DFT results

Crystal & Symmetry & Case & Method & Remark & Result & experiment \\
\hline
marcasite-type iron diselenide & #58 & - & DFT-PBE & - & longitudinal speed of sound 5.85 km/s; transverse speed of sound 3.61 km/s; Debye temperature 462 K & Debye temperature = 366 K (calorimetric, near 0 K, from T^3 law) \\
Zr2Ag & I4/mmm & - & DFT-PBEsol & - & energy of formation -0.12 eV/atom & - \\
HgTe & F-43m & - & PBE+D3 & - & isotropic shear modulus 12.3 GPa; isotropic Young's modulus 33.6 GPa; isotropic Poisson's ratio 0.359; elastic constant C11 48.6 GPa; elastic constant C12 35.4 GPa; elastic constant C13 35.4 GPa & shear modulus = 14.7 GPa, Young's modulus = 39.4 GPa (290 K, Hill average from single-crystal stiffnesses), Poisson's ratio = 0.344 (isotropic average of measured elastic constants), C11 = 53.86 GPa (single crystal, 290 K, ultrasonic), C12 = 36.6 GPa (zinc blende, 300 K) \\
Re3B & Cmcm & - & optB86b-vdW & - & energy of formation -0.20 eV/atom & - \\
gallium(III) antimonide (GaSb) & - & - & r²SCAN+D3 & of the electrons alone, at long wavelengths & refractive index 3.89; birefringence 0.000 & refractive index = 3.82 (zincblende, 298 K) \\
CuSiO3·H2O & R-3 & - & vdW-DF3-opt2 & - & energy of formation -1.62 eV/atom & formation enthalpy = -324.8 kcal/mol for CuSiO3(H2O) (dioptase) \\
alpha-caesium chloride & #221 & - & HSEsol & - & elastic constant C33 38.5 GPa; elastic constant C44 9.2 GPa; elastic constant C66 9.2 GPa & C44 = 8.04 GPa (CsCl type, single crystal, 298 K, adiabatic) \\
NaH & Fm-3m & - & DFT-r2SCAN & - & lattice constant a 4.779 Å & a = 4.879 Å (fcc) \\
weissbergite (thallium antimony disulfide) & - & - & r²SCAN-L & - & volume 28.3 Å³/atom & volume = 26.66 Å³/atom (diffraction) \\
caesium antimony bromide (Cs3Sb2Br9) & #164 & after r2SCAN+rVV10 structural relaxation & QSGW & - & computed least direct gap 3.77 eV & optical gap = 2.3 eV (trigonal) \\
Tl3AsSe3 & R3m & - & OFR2 & - & bulk modulus 23 GPa & - \\
Fe2As & P4/nmm & - & optB86b-vdW & - & isotropic shear modulus 39.7 GPa; isotropic Young's modulus 110 GPa; isotropic Poisson's ratio 0.383; elastic constant C11 204 GPa; elastic constant C12 96.8 GPa; elastic constant C13 137 GPa & - \\
Sn3CdCs2Se8 & #19 & - & revPBE & it relaxed far from the starting structure & energy of formation -0.67 eV/atom & - \\
β-GaS & P63/mmc & - & B3LYP & it relaxed far from the starting structure; from a calculation that gave no moduli & elastic constant C11 76.3 GPa; elastic constant C12 17.4 GPa; elastic constant C13 0.1 GPa; elastic constant C33 1.3 GPa; elastic constant C44 0.0 GPa; elastic constant C66 29.5 GPa & C11 = 157 GPa (β, single crystal, Brillouin scattering), C12 = 35.7 GPa (single crystal), C13 = 15 GPa (β, single crystal, Brillouin scattering), C33 = 36 GPa (295 K, ultrasound), C44 = 12 GPa (single crystal), C66 = 44.3 GPa (Brillouin scattering by Polian et al.) \\
CuLa3O2S3 & #62 & - & r²SCAN+D3 & - & computed least direct gap 1.22 eV & - \\
full-Heusler SnTiNi2 & - & - & DFT-PBE & - & lattice constant a 6.127 Å & a = 6.09 Å \\
NaBH4 & P42/nmc & - & PBE+D3 & - & computed least direct gap 6.34 eV & - \\
alpha-molybdic anhydride & #62 & - & r²SCAN0 & - & computed least direct gap 5.57 eV & MoO3 (orthorhombic alpha-MoO3, Pnma): smallest direct gap = 3.2 eV (nanostructure, diffuse reflectance spectroscopy) \\
skutterudite rhodium triarsenide & - & - & LAK & - & bulk modulus 107 GPa & bulk modulus = 130 GPa (skutterudite) \\
rock-salt TiC & Fm-3m & - & DFT-PBEsol & - & lattice constant a 4.294 Å & a = 4.328 Å (rock-salt (B1), diffraction database reference) \\
monoclinic lanthanum(III) phosphate & - & - & DFT-HSE06 & - & computed band gap 7.47 eV & optical gap = 8.0 eV (host exciton creation energy near 10 K) \\
theta-triiron carbide & - & - & BEEF-vdW & - & spin moment of Fe 2.03 μB & - \\
ErAu2 & I4/mmm & - & BEEF-vdW & - & lattice constant a 3.740 Å; lattice constant c 9.115 Å & a = 3.662, c = 8.92 Å (MoSi2 type) \\
AuAgTe4 & #13 & - & revPBE & the same as without the splitting, since it is a metal in revPBE & highest phonon at Γ with LO-TO splitting 161 cm⁻¹ & - \\